Calculated properties

Calculations on InAl$_3$PAs$_3$ (Pmm2, #25) (-3% uniaxial strain parallel to [010]) with optB88-vdW yield a V/N of 24 Å³/atom.
Calculations on ZrMnCoGe (F$\bar{4}$3m, #216) ((001) in-plane biaxial strain of +3%, no out-of-plane cell relaxation) with SevenNet-0 (machine-learned potential) yield a strain energy per atom of 17.77 meV/atom and an average in-plane normal stress (+ tensile, − compressive) of 6.138 GPa.
With BLYP, we obtain for LiBSe$_2$ (I$\bar{4}$2d, #122) (under an applied pressure of 4.5 GPa) a total (electronic + ionic) dielectric constant of 8.
With r²SCAN, we obtain for BAl$_4$Sb$_5$ (Cm, #8) a lowest ω$_{opt}$(Γ) (< 0 if imaginary) of 61.69 cm⁻¹.
With PBEsol, we obtain for CaRuCuSi$_2$ (I$\bar{4}$m2, #119) an in-plane ρ$_0$ × λ (⊥ c) of 11.65 10⁻¹⁶ Ω m², a ρλ figure of merit for c-axis transport of 18.19 10⁻¹⁶ Ω m², a Voigt-Reuss-Hill Poisson ratio ν$_{VRH}$ of 0.280, an aggregate compressional wave velocity V$_P$ of 6.095 km s⁻¹, a polycrystalline shear wave velocity of 3.367 km s⁻¹ and a Θ$_D$ (elastic) of 443.1 K.
With PBEsol, we obtain for GeSi$_5$ (Imm2, #44) a polycrystalline shear wave velocity of 4.568 km s⁻¹ and a Θ$_D$ (elastic) of 550.6 K.
Calculations on Ca$_4$SOF$_4$ (C2/m, #12) with r²SCAN yield a D$_{calc}$ of 3.042 g/cm3, an average nearest-neighbor distance of 2.359 Å, an a of 14.05 Å, a lattice constant b of 3.799 Å, a lattice parameter c of 6.569 Å and an angle between the a and c axes of the conventional cell of 117.7 °.
Calculations on GeSbSe$_3$ (R$\bar{3}$, #148) (uniaxial strain ∥ [1$\bar{1}$00]: +1%, transverse dimensions constant) with PET-OMat-S+D3(BJ) (machine-learned potential) yield a strain energy per atom of 0.562 meV/atom and a uniaxial stress (tension positive) of 0.626 GPa.
With MS1, we obtain for Li$_3$F$_2$Cl (P$\bar{3}$m1, #164) a V/N of 11 Å³/atom.
Experimentally, HgTe (F-43m) has a = 6.46 Å (zincblende, ambient conditions) and a density of 8.12 g/cm³ (zincblende, calculated from unit cell). With r²SCAN, we obtain for zinc-blende mercury telluride an a of 6.574 Å, a D$_{calc}$ of 7.673 g/cm3, an average nearest-neighbor distance of 2.847 Å and an average bond length from Hg to its 4 closest atoms of 2.847 Å.
With HSE06, we obtain for BaSr2NiO4 (C2/c) a D$_{calc}$ of 5.475 g/cm3, an average nearest-neighbor distance of 2.214 Å, an a of 11.56 Å, a lattice constant b of 7.644 Å, a lattice parameter c of 6.768 Å and an angle between the a and c axes of the conventional cell of 118.0 °.
Calculations on Hf$_2$CAl (R3m, #160) with PBEsol yield an elastic constant C$_{13}$ of 68.83 GPa, an elastic constant C$_{33}$ of 265.1 GPa, an elastic constant C$_{44}$ of 99.29 GPa, a polarization-averaged intraband plasma energy of 3.825 eV, an unscreened plasma energy in the basal plane of 4.582 eV and a c-axis Drude plasma frequency of 1.384 eV.
Calculations on Ag2ZnCd (I-4m2) (on the lattice of Ag2ZnIn) with r²SCAN yield an ab-plane electron-phonon resistivity at 300 K of 6.816 uOhm cm, a c-axis electron-phonon resistivity at 300 K of 8.150 uOhm cm, an EPC constant λ of 0.519 and a 300 K electron mean free path of 12.93 nm.
With HSE06, we obtain for Al5N2As2Sb (R3m) a ΔH$_f$ of -0.4 eV/atom.
Calculations on Mo$_2$Ag$_2$Cu (I4mm, #107) (+0.8% uniaxial strain parallel to [001]) with LDA yield a DOS near E$_F$ (about ±0.2 eV) of 0.710 states/eV per atom.
Calculations on Sn$_2$PtSe$_3$S$_3$ (P1, #1) with DD-RSH-CAM yield a calculated VBM–CBM gap of 1.9 eV.
Calculations on V2AlO (P63/mmc) with PBEsol yield a compression modulus of 203 GPa.
With r²SCAN, we obtain for SrNi$_2$Sb$_2$ (P$\bar{3}$m1, #164) a ΔH$_f$ of -0.4 eV/atom.
With MS-PBEl, we obtain for In$_3$Al$_2$N$_5$ (I$\bar{4}$m2, #119) a V/N of 14 Å³/atom.
Calculations on Cd$_2$SnPbBi$_4$ (I$\bar{4}$, #82) with PET-OMAD-S (machine-learned potential) yield a compression modulus of 34 GPa.
Calculations on MgHg3SeTe3 (R3m) (+1.6% biaxial strain in the (0001) plane, other dimensions held) with r²SCAN+D3(BJ)-ATM yield a strain energy per atom of 5.108 meV/atom and an average in-plane normal stress (+ tensile, − compressive) of 1.493 GPa.
With PBEsol, we obtain for Fe$_9$Ge (C2/m, #12) (under an applied pressure of 5 GPa) a V/N of 11 Å³/atom.
With PBEsol, we obtain for Mo$_4$CoSi (I422, #97) (remark: without LO-TO splitting) a highest phonon wavenumber at q = 0 (without LO–TO splitting) of 444 cm⁻¹.
When BaMg2Si2 (I4/mmm) is measured, the volume is 23.98 Å³/atom (diffraction). With vdW-DF, we obtain for BaMg$_2$Si$_2$ (I4/mmm, #139) a V/N of 25 Å³/atom.